Simulation summary

Crystal  Space group  Case  Theory  Remark  Result  measured
AgIn  P4/mmm  +2% biaxial strain in the (110) plane  DFT-LDA  -  calculated energy gap 0.00 eV  -
lead fluoride  P2₁2₁2₁  on the lattice of SnF2  r2SCAN meta-GGA  -  CBM effective mass 0.70 m_e  -
rock-salt indium nitride  Fm3̄m  -  CHGNet 0.3.0 (machine-learned potential)  -  V/N 13.2 A^3/atom  InN (P63mc): volume = 15.39 Å³/atom (diffraction)
2H-WSSe  P63mc  -  GW (G0W0 from LDA)  doubtful  calculated direct band gap 2.136 eV  WSSe (alloy, P63/mmc): optical gap = 1.77 eV (1 layer, micro-photoluminescence peak)
sodium bismuth titanate  P4mm  -  DFT (PBE)  doubtful: it relaxed to a cell whose proportions differ from the given one's by over 8%  V/N 13.3 A^3/atom  -
BiO₃Ru  R3c  -3% biaxial strain in the (0001) plane  r2SCAN meta-GGA  -  V/N 12.3 A^3/atom  -
ordered VSe₀.₅Te₁.₅  P3̄m1  -  PBE+D3(BJ)  -  near-Fermi-level density of states (DOS, window half-width ≈ 0.4 eV) 0.576 states/eV per atom; spin polarization around the Fermi energy -20.87 %; maximum local spin moment 0.798 Bohr magnetons  -
gallium antimonide  -  -  LDA (VWN)  doubtful: it includes the strain energy of another functional's geometry  energy difference ΔE with respect to the wurtzite phase -12.28 meV/atom  -
Li2NbBiO6  R3  -  MACE-MPA-0 (machine-learned potential)  -  Hill-averaged shear modulus GH 29.21 GPa; isotropic Young's modulus in the Voigt–Reuss–Hill (VRH) scheme 77.55 GPa; elastic modulus C11 158.3 GPa; elastic modulus C12 75.32 GPa; elastic modulus C13 26.49 GPa; elastic modulus C33 121.4 GPa  -
Fe₂NiP₂V  Pmc2₁  -  DFT (PBE)  -  magnetization M 0.00 μ_B/atom  -
CN₃Ti₈  C222  -  DFT (PBE)  -  near-Fermi-level density of states (DOS, window half-width ≈ 0.4 eV) 0.510 states/eV per atom  -
Mg4GeSiO8  P3m1  -  PBEsol+D3(BJ)  -  V/N 10.5 A^3/atom  -
ordered Si₀.₂₅Ge₀.₇₅S₂  C2  -  DFT (PBE)  -  density ρ 2.816 g/cm3; average nearest-neighbor distance 2.196 Å; a 8.468 Å; lattice parameter b 8.390 Å; cell length c 8.342 Å; conventional-cell β 90.10 degrees  -
Si₄TaTi₂V  Pmm2  +0.5% biaxial strain in the (001) plane  DFT (PBE)  -  a 2.940 Å; lattice parameter b 8.263 Å; cell length c 4.900 Å; density ρ 6.136 g/cm3; average nearest-neighbor distance 2.627 Å; minimum first-shell distance around Ti 2.632 Å  -
Zn2CdGa2GeO8  Cm  -  DFT (PBE)  -  CBM effective mass 0.16 m_e  -
O₉Sb₂Si₃  P6₃/m  -  PBE+D3  -  enthalpy of formation -2.15 eV atom⁻¹  -
AlSb  F-43m  +1.6% uniaxial strain along [110]  r2SCAN+rVV10  -  V/N 29.5 A^3/atom  unstrained AlSb (F-43m): volume = 28.86 Å³/atom (diffraction)
As₄BaCrK₅  Cc  -  DFT (PBE)  -  enthalpy of formation -0.48 eV atom⁻¹  -
C₄HfNbTa₄  C2/m  -  DFT (PBE)  -  calculated energy gap 0.00 eV  -
PtHg2GaPb2  R-3m  +4.5% shear strain between [0001] and [11-20]  DFT (PBEsol)  -  calculated energy gap 0.00 eV  -
tungsten ditelluride  -  two-dimensional structure  DFT (PBE)  -  near-Fermi-level density of states (DOS, window half-width ≈ 0.2 eV) 0.149 states/eV per atom  -
gallium phosphide  R3̄m  -  DFT (PBEsol)  -  Debye temperature ΘD from the average sound velocity 422.3 K  GaP (F-43m): Debye temperature = 446 K (300 K)
ordered Si₀.₅Ge₀.₅  Cm  -  DFT (PBEsol)  -  minimum first-shell distance around Ge 2.405 Å; longest Ge–neighbour distance in the first coordination sphere 2.459 Å  -
S₅Se₃Sn₃Ti  P3m1  +2.4% uniaxial strain along [1-100]  PBE+D3(BJ)  -  longitudinal stress in uniaxial tension (+) or compression (−) 2.521 GPa  -
N₂NbTi  P4/mmm  on the lattice of HfTiN2  DFT (PBE)  -  near-Fermi-level density of states (DOS, window half-width ≈ 0.4 eV) 0.506 states/eV per atom  -
NaLi7O4  Cm  -  DFT (PBEsol)  -  V/N 8.9 A^3/atom  -
GaSb₂Y  P3m1  -  DFT (PBE)  without LO-TO splitting  top zone-centre optical mode 185 cm⁻¹  -
BiSbTe3  R3m  -  SevenNet-l3i5+D3(BJ) (machine-learned potential)  -  elastic modulus C44 25.00 GPa  -
Ge₄Ir₃La₂Mn₃  P2/m  -  r2SCAN meta-GGA  -  calculated energy gap 0.00 eV  -
CuZnCr4O8  I-4m2  +2.4% biaxial strain in the (100) plane  DFT (PBEsol)  doubtful  avg. in-plane stress (+ = tension) 6.433 GPa  -
ordered Ge₀.₅Si₀.₅O₂  P2  -  LAK  doubtful: it includes the strain energy of another functional's geometry  enthalpy of formation -2.46 eV atom⁻¹  -
AsIn₃N₂  I4̄m2  -  DFT (PBE)  -  V/N 19.9 A^3/atom  -